Computed values

Al₃Zr₃C₅ (P6₃/mmc, no. 194) | r2SCAN | mean atomic volume 12.2 Å3/atom
InGaSSe (P3m1) | PBE+D3(BJ)-ATM | mean atomic volume 25.4 Å3/atom
LaLuAl2O6 (I-42m), +2% uniaxial strain along [110] | PBE | mean atomic volume 10.8 Å3/atom
NbWTe4 (P-6m2), +3.6% uniaxial strain along [1-100] | rev-vdW-DF2 | mean atomic volume 26.5 Å3/atom
Zr₃La₄O₁₂ (R3̄, no. 148), (101̄0) in-plane biaxial strain of +1.6% | PET-MAD-S 1.6 (machine-learned potential) | mean atomic volume 14.0 Å3/atom
GdYTe2 (P-6m2), -1.2% biaxial strain in the (11-20) plane | PBEsol | mean atomic volume 28.4 Å3/atom
MnFePt3Ni3 (P-4m2), +1.5% biaxial strain in the (001) plane | r2SCAN | mean atomic volume 13.2 Å3/atom
NbGd₃Sb₅ (P6₃/mcm, no. 193) | PBE+U | mean atomic volume 26.0 Å3/atom
Mo₂W₅ (I4/mmm, no. 139), (001) in-plane biaxial strain of +1.2% | EAM (force field) | mean atomic volume 16.1 Å3/atom
Bi₂Se (I4₁/amd, no. 141), +1.5% [001] uniaxial strain | GFN1-xTB (tight binding) | mean atomic volume 30.3 Å3/atom
Sn₄Cu (Ccce, no. 68), (001) in-plane biaxial strain of +1% | RPBE | mean atomic volume 26.1 Å3/atom
BaCdFeH6 (F-43m) | SevenNet-0 (machine-learned potential) | mean atomic volume 11.0 Å3/atom
TiZrN2 (P4/mmm) | PET-MAD-S 1.6 (machine-learned potential) | mean atomic volume 11.0 Å3/atom
CuCo (P3m1, no. 156) | PBE | mean atomic volume 11.4 Å3/atom
InBNP (P3m1) | PET-OMat-S (machine-learned potential) | mean atomic volume 14.1 Å3/atom
Ni₃PtFe₂Mn₂ (Amm2, no. 38), +0.5% [100] uniaxial strain | PBEsol | mean atomic volume 11.9 Å3/atom
full-Heusler AlRu₂Cr | PBEsol (remark: not the ground state) | mean atomic volume 12.9 Å3/atom
ZnTi₆Sb (P6̄m2, no. 187), P = 7.5 GPa | MACE-MPA-0 (machine-learned potential) | mean atomic volume 16.0 Å3/atom
Ge5SiN8 (I-4) | PET-MAD-S 1.6 (machine-learned potential) | mean atomic volume 10.9 Å3/atom
Mo (molybdenum) (Im3̄m, no. 229) | rSCAN | mean atomic volume 15.6 Å3/atom; vs measured: volume 15.58 Å³/atom (diffraction)
AlInP₂ (P4̄m2, no. 115) | GFN1-xTB (tight binding) | mean atomic volume 23.8 Å3/atom
Co₁₁Tm₃B₄ (P6/mmm, no. 191) | PBE | mean atomic volume 11.6 Å3/atom
Zn₂MgO₃ (P3m1, no. 156), (101̄0) in-plane biaxial strain of -3% | PET-OMat-S+D3(BJ) (machine-learned potential) | mean atomic volume 11.7 Å3/atom
Ga₃InS₄ (P3m1, no. 156) | LDA | mean atomic volume 21.7 Å3/atom
TaInSr₂O₆ (Fm3̄m, no. 225) | PBEsol | mean atomic volume 13.6 Å3/atom; vs measured: volume 13.84 Å³/atom (diffraction)
TaZrYLu (Pmm2, no. 25), P = 8 GPa | r2SCAN | mean atomic volume 22.5 Å3/atom
hcp magnesium, (112̄0) in-plane biaxial strain of -3.6% | rSCAN | mean atomic volume 21.7 Å3/atom; vs measured: unstrained Mg (P63/mmc): volume 23.24 Å³/atom (diffraction)
Ti₄CN₃ (R3̄m, no. 166), (0001) in-plane biaxial strain of -1.5% | PBE | mean atomic volume 9.5 Å3/atom
CdTe (cadmium telluride) (P6₃/mmc, no. 194) | PBEsol | mean atomic volume 27.4 Å3/atom; vs measured: CdTe (F-43m): volume 34.01 Å³/atom (diffraction)
3C-germanium carbide | LDA | mean atomic volume 11.7 Å3/atom
Ni₃Pt₅Ge₂Si₆ (Pm, no. 6), +2.25% [100] uniaxial strain | PBE | mean atomic volume 14.8 Å3/atom
LaGaO₃ (lanthanum gallate) (Imma, no. 74), -0.75% [001] uniaxial strain | PBE | mean atomic volume 12.2 Å3/atom; vs measured: unstrained LaGaO3 (Pnma): volume 11.78 Å³/atom (diffraction)